DFT results

HSEsol gives CsCdBr3 (Cmcm) a theoretical band gap of 3.98 eV. As measured, CsCdBr3 (P63/mmc) has an optical gap of 4.1 eV (experimental value quoted from earlier work).

r²SCAN+U gives CsU2O6 (Imma) a volume of 19.6 Å³ per atom. Experimentally, CsU2O6 (R-3) has a volume of 18.29 Å³/atom (diffraction).

DFT-PBE predicts that Nb4N5 (I4/m) has a magnetic moment of 0.00 μB per atom.

DFT-PBE gives NdZrB2S (P3m1) a density of 6.38 g/cm³, an energy above competing phases of 355 meV/atom and a states at Fermi level of 0.26 per eV per atom.

r²SCAN+U predicts that Pb6Mn6O19 (R-3m) has a volume of 12.9 Å³ per atom.

DFT-HSE06 predicts that La4BiO4Br (Imma) has a theoretical least direct gap of 2.10 eV.

DFT-r2SCAN gives Ho3Mg3PdIn2H (Amm2) a formation energy of -0.55 eV per atom.

DFT-r2SCAN gives Sc3In3Sn4 (Cmmm) a theoretical band gap of 0.00 eV.

DFT-r2SCAN gives Ti3Co4GeSi2 (P3m1) a density of 6.44 g/cm³, an energy above competing phases of 40 meV/atom and a cohesive energy of 5.26 eV/atom.

DFT-HSE06 gives PbGa2Br8 (C2/m) a theoretical least direct gap of 4.21 eV.

DFT-PBEsol predicts that Cr2GaN (P6_3/mmc) has a largest atomic moment of 1.00 μB, a magnetisation of 0.00 T, a size of the spin polarisation at Fermi level of 0.0 % and a lead of parallel spins over the best other order of -27 meV per magnetic atom. When it is measured, the ordered moment is 1.56 μB (for Cr, 6 K, neutron powder diffraction).

DFT-r2SCAN gives SrSiTeO6 (P-31c) a formation energy of -2.31 eV per atom.

DFT-HSE06 predicts that SnBr2 (Pnma) has a theoretical least direct gap of 3.58 eV. When it is measured, the band gap is 3.5 eV (single crystal, 300 K, optical absorption).

DFT-r2SCAN predicts that Pd2AgZn (P4/mmm) has a shear modulus of 47 GPa and a Young's modulus of 127 GPa.

DFT-PBE predicts that Ta3IrB6 (Pmmn) has a magnetic moment of 0.00 μB per atom.

DFT-r2SCAN gives Nb2OsIrSn2 (R3m) a formation energy of -0.37 eV per atom.